First-principles data

* Cs$_{2}$Rb$_{5}$Tl$_{2}$Br$_{9}$ (cesium rubidium thallium bromide) (Amm2): r²SCAN+rVV10 net spin moment 0.0 μB/atom
* Mg2TaWN5 (Cm): DFT (r2SCAN) net spin moment 0.0 μB/atom
* CsRb$_{2}$AuGe$_{4}$ (cesium rubidium gold germanide) (Pmmn): r²SCAN+rVV10 bulk modulus K 22 GPa
* GaCr$_{3}$Se$_{6}$ (gallium chromium selenide) (P31m): DFT (PBE) crystallographic density D$_{x}$ 4.97 g/cm^3, energy relative to the most stable decomposition products 92 meV atom⁻¹, cohesive energy 3.53 eV/atom, N(E$_{F}$) 0.20 per eV per atom
* Cs$_{2}$AgF$_{4}$ (cesium silver fluoride) (Cmce): DFT (r2SCAN) (remark: the magnetic order is undecided) maximum local moment m$_{max}$ 0.56 Bohr magnetons, net magnetization 0.08 T, energy advantage of parallel spin alignment over the best alternative arrangement 0.0 meV per magnetic atom; vs experiment: saturation moment per atom 0.1143 μB (K2NiF4-type layered perovskite, powder, 5 K, field-magnetization scan)
* Na-Ca compound NaCa$_{7}$ (Im$\bar{3}$m): DFT (r2SCAN) E$_{f}$ 0.0 eV/atom
* Rb$_{2}$AgRhCl$_{6}$ (rubidium silver rhodium chloride) (Fm$\bar{3}$m): HSEsol E$_{f}$ -1.4 eV/atom
* Rh$_{2}$VSi (rhodium vanadium silicide) (I4/mmm): DFT (PBE) energy relative to the most stable decomposition products 24 meV atom⁻¹
* CoMn2O4 (I41/a), transition: Curie: r²SCAN+U fit to orders, mean field Curie temperature T$_{C}$ in the mean-field approximation (energy-mapping method) 168 K
* LiLuO$_{2}$ (lithium lutetium oxide) (I4$_{1}$/amd): DD-RSH-CAM with spin-orbit coupling calculated VBM–CBM gap 7.4 eV
* TaMoTe$_{2}$Se$_{2}$ (P$\bar{3}$m1): r²SCAN+rVV10 volume 24 Å³/atom
* Ba$_{2}$DyBiO$_{6}$ (barium dysprosium bismuth oxide) (Fm$\bar{3}$m): DFT (r2SCAN) volume 16 Å³/atom; vs experiment: volume 15.81 Å³/atom (diffraction)
* Cd$_{2}$SiTe$_{4}$ (P$\bar{4}$2m): HSEsol E$_{f}$ -0.3 eV/atom
* MnFe$_{2}$P$_{6}$ (manganese iron phosphide) (Pnnm): DFT (PBE) calculated VBM–CBM gap 0.0 eV
* SrZrO$_{3}$ (strontium zirconium oxide) (R$\bar{3}$c): DFT (r2SCAN) crystallographic density D$_{x}$ 5.40 g/cm^3, energy relative to the most stable decomposition products 7 meV atom⁻¹, cohesive energy 6.79 eV/atom; vs experiment: SrZrO3 (Pnma): density 5.48 g/cm³
* KCu$_{4}$Se$_{4}$ (potassium copper selenide) (Cmmm): r²SCAN+rVV10 E$_{f}$ -0.4 eV/atom